Computed values

r2SCAN run on V2KS2O (P4/mmm), -0.8% biaxial strain in the (001) plane finished: total magnetic moment per atom = 0.0 μ_B/atom
PBEsol run on Al3Fe4Mn (P4/mmm), +2% uniaxial strain along [001] (remark: doubtful: the run may have ended in a false, metastable or unconverged electronic or spin state) finished: total magnetic moment per atom = 0.2 μ_B/atom
r2SCAN run on HfNiLa2O6 (R-3) (remark: not the ground state) finished: total magnetic moment per atom = 0.2 μ_B/atom
LDA run on ordered VPtS3Te0.5Se0.5 (P1) finished: total magnetic moment per atom = 0.1 μ_B/atom
PBEsol+SOC run on MnRhAu (P4/nmm) finished: total magnetic moment per atom = 1.2 μ_B/atom
r2SCAN run on NiCo2Fe9Mn3 (Cm) finished: total magnetic moment per atom = 2.7 μ_B/atom
WC run on MnFe5PtCo (Amm2), at 2.5 GPa finished: total magnetic moment per atom = 2.2 μ_B/atom
rev-vdW-DF2 run on Co5MoSi4 (P4/mmm) finished: total magnetic moment per atom = 0.2 μ_B/atom
PBEsol+SOC run on Pt6HfCr (P4/mmm) finished: total magnetic moment per atom = 0.4 μ_B/atom
PBEsol run on SnPt6Co (P4/mmm), +2% biaxial strain in the (001) plane finished: total magnetic moment per atom = 0.4 μ_B/atom
PBEsol run on CsUCuSe3 (Cmcm), +1.5% biaxial strain in the (100) plane, other dimensions held finished: total magnetic moment per atom = 0.3 μ_B/atom
PBEsol run on ZrUCsTe5 (Pmma), +0.75% shear strain between [001] and [010] (remark: doubtful) finished: total magnetic moment per atom = 0.2 μ_B/atom
LDA run on HgMnSeTe (P3m1), on the lattice of HgZnSeTe finished: total magnetic moment per atom = 1.2 μ_B/atom
LDA run on IrMnCaGe2 (I-4m2) finished: total magnetic moment per atom = 0.5 μ_B/atom
HSE06 run on PtCo4Fe (P6/mmm) finished: total magnetic moment per atom = 1.9 μ_B/atom
PBEsol run on NiPd4Co3 (Pmm2), +1% uniaxial strain along [010], other dimensions held finished: total magnetic moment per atom = 1.0 μ_B/atom
WC run on Co (cobalt metal) (R-3m) finished: total magnetic moment per atom = 1.6 μ_B/atom; vs measured: Co (P63/mmc): saturation moment per atom = 1.72 μB (from saturation magnetisation)
HSE06 run on CrIrAl2O8 (Cmmm), on the lattice of Sc2IrCrO8 finished: total magnetic moment per atom = 0.2 μ_B/atom
HSE06 run on ScMnSi (Pnma), on the lattice of ScMnGe finished: total magnetic moment per atom = 0.0 μ_B/atom
r2SCAN+rVV10 run on Co5Y2P2 (P4/mmm) finished: total magnetic moment per atom = 0.1 μ_B/atom
r2SCAN run on CsCl-type RhMn, spins 120° spiral finished: total magnetic moment per atom = 0.0 μ_B/atom
mTASK run on NiRuBi2O6 (P4/mmm) finished: total magnetic moment per atom = 0.4 μ_B/atom
HSE06 run on Ni5Ba6O15 (R32), -1% biaxial strain in the (10-10) plane finished: total magnetic moment per atom = 0.1 μ_B/atom
HSE12s run on Cs2FeF6 (P-3m1), spins alternating (10-11) planes finished: total magnetic moment per atom = 0.0 μ_B/atom
HSE06 run on FeLa3O6 (Cmc21) finished: total magnetic moment per atom = 0.5 μ_B/atom
B3LYP run on H4FeO2Cl2 (C2/m), -1.5% uniaxial strain along [001] finished: total magnetic moment per atom = 0.4 μ_B/atom; vs measured: unstrained H4FeO2Cl2 (C2/m): saturation moment per atom = 0.4722 μB (in a saturating field, 4 K, static-field magnetization)
PBEsol+SOC run on FeKO6I (P312), at 5 GPa finished: total magnetic moment per atom = 0.2 μ_B/atom
HSE06 run on TmAgS2 (R-3m) (remark: doubtful: the cells may be in different spin or electronic states, so their differences needn't come from the stated change) finished: total magnetic moment per atom = 0.5 μ_B/atom
PBEsol run on CoGeF4 (C2/c) finished: total magnetic moment per atom = 0.5 μ_B/atom
optPBE-vdW run on Ni5Cu5Co2 (C2/m) finished: total magnetic moment per atom = 0.4 μ_B/atom
r2SCAN run on PdCoFe2 (Cmmm), +1.5% biaxial strain in the (001) plane, other dimensions held finished: total magnetic moment per atom = 2.0 μ_B/atom
WC run on CoPd3 (Cmmm) finished: total magnetic moment per atom = 0.7 μ_B/atom; vs measured: CoPd3 (alloy, Fm-3m): saturation moment per atom = 0.85 μB (magnetic induction)